| Compound | Space group | Case | measured | Method | Remark | Highest optical phonon frequency at Γ [1/cm] |
|---|---|---|---|---|---|---|
| S4Te2Zr3 | P3m1 | -3% biaxial strain in the (0001) plane | - | rVV10 | without LO-TO splitting | 333 |
| AgAu6Li | Cmmm | +0.75% uniaxial strain along [010] | - | MACE-MPA-0 (machine-learned potential) | without LO-TO splitting | 242 |
| CuNi2W | I-4m2 | - | - | MACE-MPA-0 (machine-learned potential) | without LO-TO splitting | 231 |
| Cd2MgO5Zn2 | Imm2 | - | - | GGA-PBEsol | without LO-TO splitting | 559 |
| MgPb3SnS5 | R3m | -3.6% uniaxial strain along [0001], other dimensions held | - | r²SCAN | without LO-TO splitting | 288 |
| GaLiTe2 | R-3m | - | GaLiTe2 (I-42d): highest zone-centre phonon = 340 cm⁻¹ (Raman and infrared spectra) | PET-MAD-S 1.6 (machine-learned potential) | without LO-TO splitting | 272 |
| HfSc3In4 | I4/mmm | - | - | r²SCAN | without LO-TO splitting | 254 |
| Sc4S | R-3m | - | - | MACE-MPA-0 (machine-learned potential) | without LO-TO splitting | 322 |
| In2BiSe | R-3m | - | - | r²SCAN | without LO-TO splitting | 115 |
| N3Sc2Y | P21/m | - | - | r²SCAN | without LO-TO splitting | 638 |
| In2Al3As4Sb | Cm | - | - | MACE-MPA-0 (machine-learned potential) | without LO-TO splitting | 331 |
| AlNSc2V | P4/mmm | - | - | GGA-PBEsol | without LO-TO splitting | 639 |